Calculated properties

We ran r2SCAN+rVV10 on InLiN₂Zn (P-4m2, #115) and found that its density is 6.02 g cm⁻³, its energy above the convex hull of competing phases is 49 meV per atom and its energy of cohesion is 3.37 eV atom⁻¹.

We ran r2SCAN+rVV10 on Be₃F₁₁Tl₅ (P3m1, #156) and found that its density is 6.58 g cm⁻³, its energy above the convex hull of competing phases is 39 meV per atom and its energy of cohesion is 4.43 eV atom⁻¹.

When Cu₂PbS₄Si (P3₁21, #152) is calculated with r2SCAN+rVV10, the E_f is -0.58 eV atom⁻¹.

When O₅RuV (Cmc2₁, #36) is calculated with r2SCAN+U, the mean atomic volume is 14.9 Å³ per atom.

We ran r²SCAN on Cu₅S₇Sn₂ (C2, #5) and found that its density is 4.74 g cm⁻³, its energy above the convex hull of competing phases is 2 meV per atom, its energy of cohesion is 3.77 eV atom⁻¹ and its density of states at the Fermi energy is 0.37 per eV per atom.

We ran r²SCAN on AuSi2P3 (Imm2) and found that its density is 5.01 g cm⁻³, its energy above the convex hull of competing phases is 22 meV per atom, its energy of cohesion is 4.00 eV atom⁻¹ and its density of states at the Fermi energy is 0.10 per eV per atom.

We ran HSE on AsOsSb (P2/m, #10) and found that its calculated band gap is 0.95 eV.

We ran r²SCAN on FeSbTiV (F-43m, #216) and found that its density is 7.48 g cm⁻³, its energy above the convex hull of competing phases is 272 meV per atom, its energy of cohesion is 4.22 eV atom⁻¹ and its density of states at the Fermi energy is 0.54 per eV per atom.

We ran r2SCAN+U on CsFeO₆Si₂ (P1, #1) and found that its mean atomic volume is 16.5 Å³ per atom.

We ran DD-RSH-CAM with spin-orbit coupling on rhombohedral CsGeCl3 (R3m) and found that its calculated band gap is 3.16 eV.

When MgO₄Se₃Y₄ (R-3m, #166) is calculated with r²SCAN, the magnetic moment is 0.00 μB/atom.

We ran r2SCAN+rVV10 on BaPb2Cl6 (P-6) and found that its calculated band gap is 4.02 eV.

When PbSn₃Te₄ (Pm-3m, #221) is calculated with r2SCAN+rVV10, the mean atomic volume is 32.4 Å³ per atom.

We ran r2SCAN+rVV10 on AgCrTe2 (R3m) and found that its mean atomic volume is 25.8 Å³ per atom.

We ran r2SCAN+U+V on LiMnScSe₃ (P6₃22, #182) (element: Mn) and found that its average linear-response Hubbard U (r2SCAN) is 4.81 eV and its mean extended Hubbard parameter V for metal–ligand pairs (r2SCAN, linear response) is 0.11 eV.

When Br₄Cl₃Mo₂Rb (C2, #5) is calculated with r2SCAN+U, the maximum atomic magnetic moment μ_max is 2.17 Bohr magnetons, the spontaneous magnetization is 0.00 T and the E(lowest non-FM order) − E(FM) is -33 meV per magnetic atom.

When Rh₂Sb₂Sr (P4/nmm, #129) (without spin polarization) is calculated with r²SCAN, the E_f is -0.78 eV atom⁻¹.

When Ce₃Tl (Pm-3m, #221) is calculated with GGA-PBE, the density is 9.06 g cm⁻³, the energy above the convex hull of competing phases is -2 meV per atom, the energy of cohesion is 3.91 eV atom⁻¹ and the density of states at the Fermi energy is 2.93 per eV per atom.

We ran r²SCAN on LaOSbZn (P4/nmm, #129) and found that its magnetic moment is 0.00 μB/atom.

When PrSn (Pm-3m, #221) is calculated with GGA-PBE, the E_f is -0.58 eV atom⁻¹.

When ArCsZnCl3 (Cc) is calculated with HSE, the calculated band gap is 5.98 eV.

We ran HSE on AgCl₄Cs₂ (P4/mmm, #123) and found that its E_f is -1.43 eV atom⁻¹.

When RhSbSe (P2₁3, #198) is calculated with GGA-PBE, the E_f is -0.55 eV atom⁻¹.

We ran r²SCAN on CuGaTi (P6₃/mmc, #194) (without spin polarization) and found that its density is 7.02 g cm⁻³, its energy of cohesion is 4.17 eV atom⁻¹ and its density of states at the Fermi energy is 0.95 per eV per atom.

When BiBr₂CuS (Cmcm, #63) is calculated with r2SCAN+rVV10, the E_f is -0.53 eV atom⁻¹.

When BeCa₂N₂ (I4/mmm, #139) is calculated with r²SCAN, the magnetic moment is 0.00 μB/atom.

We ran GGA-PBE on O₄PbRb₄ (P-42₁c, #114) and found that its magnetic moment is 0.00 μB/atom.

When rock salt europium(II) selenide (Fm-3m, #225) is calculated with r2SCAN+rVV10, the mean atomic volume is 28.1 Å³ per atom. As measured, EuSe (Fm-3m) has a volume of 29.66 Å³/atom (diffraction).

We ran GGA-PBE on bismuth oxide iodide (P4/nmm, #129) and found that its mean atomic volume is 28.1 Å³ per atom. As measured, BiOI (P4/nmm) has a volume of 24.16 Å³/atom (diffraction).

When Cs₆FeMo₂O₁₀ (P-1, #2) is calculated with r2SCAN+U, the magnetic moment is 0.00 μB/atom.

When CsKPt₃Se₄ (Fmm2, #42) is calculated with DD-r2SCANH with spin-orbit coupling, the DD-r²SCANH E_g(min. direct) − E_g(fundamental) is 0.18 eV.

When RbAg(CN)2 (I4/mcm) is calculated with r²SCAN, the mean atomic volume is 22.5 Å³ per atom.